When Cu2GaAlO4 (space group P2/m) is calculated with MACE-MPA-0 (machine-learned potential), the lowest zone-center optical phonon frequency (negative if imaginary) is 96.12 cm⁻¹.

We ran GFN1-xTB (tight binding) on InAl3As4 (space group P-4m2) and found that its lowest zone-center optical phonon frequency (negative if imaginary) is -34.06 cm⁻¹.

We ran PET-OMAD-S (machine-learned potential) on IrCuAl4 (space group P4/mmm) and found that its lowest zone-center optical phonon frequency (negative if imaginary) is 105.5 cm⁻¹.

We ran MACE-MPA-0 (machine-learned potential) on rock salt TiC (space group Fm-3m) (-1% [001] uniaxial strain) and found that its lowest zone-center optical phonon frequency (negative if imaginary) is 459.3 cm⁻¹.

When NbOI2 (space group C2) is calculated with r2SCAN+rVV10, the lowest zone-center optical phonon frequency (negative if imaginary) is 54.61 cm⁻¹.

We ran MACE-MPA-0 (machine-learned potential) on Cr3Mn3Pt2 (space group P-6m2) and found that its lowest zone-center optical phonon frequency (negative if imaginary) is 82.04 cm⁻¹.

We ran PET-OMat-S (machine-learned potential) on MnFe4Co3 (space group Pm) and found that its lowest zone-center optical phonon frequency (negative if imaginary) is 159.3 cm⁻¹.

When MoSeTe (space group P-6m2) is calculated with DFT (LDA), the lowest zone-center optical phonon frequency (negative if imaginary) is 29.14 cm⁻¹.

When a 2D sheet of WMoSe4 is calculated with DFT-PBE, the lowest zone-center optical phonon frequency (negative if imaginary) is 100.3 cm⁻¹.

When WSSe (space group P-3m1) (-1.5% [11-20] uniaxial strain) is calculated with GFN1-xTB (tight binding), the lowest zone-center optical phonon frequency (negative if imaginary) is 23.23 cm⁻¹.

When Zn2Ge (space group Fm-3m) is calculated with DFT-PBEsol, the lowest zone-center optical phonon frequency (negative if imaginary) is 127.9 cm⁻¹.

When InGaPSb (space group P3m1) (ε_biax = +2.4% in the (0001) plane, all other strains zero) is calculated with DFT-PBE, the lowest zone-center optical phonon frequency (negative if imaginary) is 44.95 cm⁻¹.

We ran optB88-vdW on a 2D sheet of HfZrSe4 and found that its lowest zone-center optical phonon frequency (negative if imaginary) is 57.47 cm⁻¹.

When gamma-GaSe (space group R3m) (+1.5% biaxial strain in the (0001) plane, other dimensions held) is calculated with PBE+D3(BJ), the lowest zone-center optical phonon frequency (negative if imaginary) is 54.93 cm⁻¹.

When Ge3Si (space group P3m1) is calculated with GFN1-xTB (tight binding), the lowest zone-center optical phonon frequency (negative if imaginary) is 42.53 cm⁻¹.

We ran DFT (LDA) on Pd2Ag3 (space group P4/mmm) and found that its lowest zone-center optical phonon frequency (negative if imaginary) is 61.81 cm⁻¹.

We ran DFT (r2SCAN) on ZrHfC2 (space group R-3m) (using the ZrTaC2 cell parameters) and found that its lowest zone-center optical phonon frequency (negative if imaginary) is 178.3 cm⁻¹.

We ran DFT-PBE on NaBa2Ta3O10 (space group P4/mmm) and found that its lowest zone-center optical phonon frequency (negative if imaginary) is -110.8 cm⁻¹.

When Hf2ZrTiS8 (space group P2/m) (+3% [010] uniaxial strain) is calculated with PBE+D3(BJ), the lowest zone-center optical phonon frequency (negative if imaginary) is -33.40 cm⁻¹.

We ran DFT-PBEsol on Rb2MoO4 (space group Fd-3m) and found that its lowest zone-center optical phonon frequency (negative if imaginary) is 29.25 cm⁻¹, its average high-frequency dielectric constant is 2.891, its static refractive index n(0) averaged over directions is 1.700 and its linear birefringence (e-ray index minus o-ray index) is 0.000.

We ran DFT-PBEsol on chalcopyrite AgInS2 ((110)-plane biaxial strain: -1%) and found that its lowest zone-center optical phonon frequency (negative if imaginary) is 31.05 cm⁻¹.

When GeSi11 (space group P3m1) is calculated with SevenNet-l3i5 (machine-learned potential), the lowest zone-center optical phonon frequency (negative if imaginary) is 58.27 cm⁻¹.

When TiSi2-type RuAl2 (+1% [100] uniaxial strain) is calculated with DFT (r2SCAN), the lowest zone-center optical phonon frequency (negative if imaginary) is 128.5 cm⁻¹.

In the lab, PbSb2O6 (P-31m) at ambient pressure shows a refractive index of 2.092 (at 589 nm, in the basal plane, immersion in Cargille liquids). When rosiaite (PbSb2O6) (3 GPa) is calculated with DFT-PBE, the lowest zone-center optical phonon frequency (negative if imaginary) is 80.73 cm⁻¹, the average high-frequency dielectric constant is 4.483, the static refractive index n(0) averaged over directions is 2.117 and the linear birefringence (e-ray index minus o-ray index) is -0.055.